- Ca6SiN2Se (space group #123): r²SCAN electron effective mass 0.38 m_e
- UB2O6 (space group #5): r²SCAN+rVV10 formation energy -2.89 eV/atom [experiment: UB2O6 (C2/c): formation enthalpy -2543 kJ/mol (298.15 K, reaction calorimetry)]
- SrCu2O2 (space group I41/amd): r²SCAN density-of-states mass of the electrons 0.451 mₑ, electron mass in the lightest direction 0.429 mₑ, electron mass in the heaviest direction 0.546 mₑ, electrons' distance to the next band at their edge 0.08 eV, density-of-states mass of the holes 3.391 mₑ, hole mass in the lightest direction 1.396 mₑ
- BeP2O6 (space group Cc): r²SCAN+rVV10 static dielectric constant 3.7
- ordered Na0.5Li0.5VO3 (space group #15): r²SCAN formation energy -2.52 eV/atom
- HfNiS2 (space group #186), temperature: 600, doping: 21: r²SCAN two-signed Seebeck coefficient at 600 K 0 μV/K
- CaCs4F6 (space group #148): r²SCAN volume 25.5 Å³/atom
- RbTaO3 (space group R3m): r²SCAN formation energy -2.83 eV/atom
- LiN3 (space group #12): r²SCAN+rVV10 magnetic moment 0.00 μB/atom
- HfNa2F6 (space group #162): PBE0 computed band gap 10.39 eV
- SnTi3C (space group #221): r²SCAN share of sunlight that a flat surface absorbs 50 %, plasmonic quality −ε1/ε2 at 450 nm 0.00, reflectance at 450 nm 45 %, contrast of the reflectance between polarisations at 450 nm 2 points
- Pd6CdPb (space group Fm-3m): PBEsol phonon-limited resistivity at 300 K along the best direction 20.11 μΩ cm, ratio of the highest to the lowest resistivity by direction 1.00, phonon-limited resistivity at 77 K by Ziman's formula 3.86 μΩ cm, rise of the phonon-limited resistivity with temperature at 300 K 0.35 % per K, Drude lifetime of the electrons at 300 K 16.5 fs, plasma energy in PBEsol 3.84 eV
- half-Heusler MgLiN: the Wannier-Mott model (on r²SCAN's masses and permittivity) radius of the exciton by the Wannier-Mott model 11.6 Å, binding energy of the exciton by the Wannier-Mott model 0.137 eV
- GeH4 (space group I-43m): r²SCAN+rVV10 magnetic moment 0.00 μB/atom
- RbTeO3 (space group #225): r²SCAN (remark: or more) electrons' distance to the next band at their edge 5.00 eV
- NaBr (space group #194): r²SCAN magnetic moment 0.00 μB/atom
- Na2SrSbH (space group Pmma): r²SCAN+rVV10 density 3.58 g/cm³, energy above competing phases 43 meV/atom, cohesive energy 2.56 eV/atom
- AsI6P (space group #146): HSE06 computed band gap 2.65 eV
- CuLaS2 (space group #14): r²SCAN+rVV10 density 5.42 g/cm³, cohesive energy 5.34 eV/atom [experiment: density 5.3 g/cm³ (monoclinic, single crystal, X-ray density)]
- GaCdLa (space group #186): PBEsol spin polarisation of the current, negative for the minority spin 0.0 %
- SrLiH2I (space group #99): r²SCAN magnetic moment 0.00 μB/atom
- ordered Sr0.75Ca0.25Sn4 (space group #44): PBEsol, at 300 K with vibrations volume at 300 K with vibrations by PBEsol 28.09 Å³ per atom
- BiAlTeO6 (space group P6322): HSE06 magnetic moment 0.00 μB/atom
- Mg2Li4ON2 (space group #156): r²SCAN+rVV10 with independent particles and HSE06's gap, where absorption reaches 1 per μm photon energy at which absorption reaches 1 per μm 2.34 eV